First-principles data

## TiCr2NbO8 in Cmmm, orthorhombic
HSEsol results
net moment: 0.42 μB per atom

## Ba3VMn2O9 in R-3m
r2SCAN results
net moment: 0.47 μB per atom

## BaCrO2 in P4/mmm, -2% biaxial strain in the (001) plane
PBEsol results
net moment: 0.00 μB per atom

## FeNiN in P4/mmm, +0.5% biaxial strain in the (001) plane
PBE results
net moment: 0.81 μB per atom

## NaVFeF7 in Cmcm, orthorhombic
r2SCAN results
net moment: 0.00 μB per atom

## Ba2MnInF9 in P21, monoclinic
PBE+U results
net moment: 0.39 μB per atom

## LaMnRuSi2 in I-4m2, tetragonal
PBEsol results
net moment: 0.50 μB per atom

## cubic SrRuO3 in Pm-3m, cubic, at a pressure of 12 GPa
HSE06 results
remark: not the ground state
net moment: 0.40 μB per atom
observed: SrRuO3 (orthorhombic perovskite, Pnma) at ambient pressure: saturation moment per atom 0.28 μB

## V4GaTe8 in F-43m, cubic
HSE06 results
net moment: 0.54 μB per atom

## Fe in I4/mmm, -1.5% biaxial strain in the (001) plane, other dimensions held
PBE results
net moment: 0.00 μB per atom
observed: Fe (bct, I4/mmm): saturation moment per atom 2.2 μB (40 K, 0.8 nm film on MgO(001), Au capped, polarised neutron reflection)

## MnFe2Ge in R-3m, rhombohedral, +3% (0001) biaxial strain, out-of-plane dimension fixed
PBE results
remark: doubtful
net moment: 0.00 μB per atom
observed: unstrained MnFe2Ge (hexagonal DO19, P63/mmc): saturation moment per atom 1.212 μB (5 K, vibrating sample magnetometry)

## Cr5Fe6AlO16 in Cm
PBE+U results
net moment: 0.04 μB per atom